crystal & symmetry & case & expt. & theory & remark & result \\
\hline
orthorhombic Ti$_{2}$NbGe$_{2}$Si$_{4}$ & C222 & - & - & rVV10 & - & density of states within about 0.2 eV of the Fermi energy 0.333 states/eV per atom \\
hexagonal Ta$_{4}$Pt$_{3}$ & P6/mmm & - & - & DFT-r2SCAN & - & volume per atom 16.7 Å³/atom \\
orthorhombic ruthenium diboride & - & +1% biaxial strain in the (100) plane & - & DFT-PBEsol & without LO-TO splitting & highest Γ-point phonon frequency 827 cm^-1 \\
monoclinic RbNaCdO$_{2}$ & C2/m & - & - & DFT-PBEsol & without LO-TO splitting & highest Γ-point phonon frequency 460 cm^-1 \\
CuAgSe4O10 & P-1 & - & - & rVV10 & - & lattice parameter along the a axis 5.416 angstrom; b-axis lattice constant 6.677 angstrom; unit-cell edge length c 7.605 angstrom; density 4.508 g/cm^3; mean nearest-neighbor separation 1.777 angstrom \\
rock-salt tantalum(II) oxide & - & - & volume 10.81 Å³/atom (diffraction) & TM & - & volume per atom 11.2 Å³/atom \\
triclinic Te$_{2}$O$_{2}$I$_{7}$Br & P1 & - & - & r2SCAN+rVV10 & - & theoretical band-gap energy 1.83 eV \\
hexagonal HgP$_{2}$ & P6$_{3}$/mmc & - & - & vdW-DF & without LO-TO splitting & highest Γ-point phonon frequency 496 cm^-1 \\